When hexagonal holmium manganite (P6₃cm, #185) is calculated with rev-vdW-DF2, the formation energy from the elements is -2.9 eV/atom.
When monoclinic lanthanum orthovanadate is calculated with r²SCAN+rVV10, the formation energy from the elements is -3.3 eV/atom.
When C15 YFe₂ (Fd3̄m, #227) is calculated with PBEsol, the magnetization M is 0.9 μB per atom. Experiment gives it a net moment of 0.967 μB/atom (at 4.2 K).
We ran PBE0 on Be (beryllium) (P6₃/mmc, #194) and found that its bulk modulus B is 125 GPa. Experimentally, it has a bulk modulus of 116 GPa.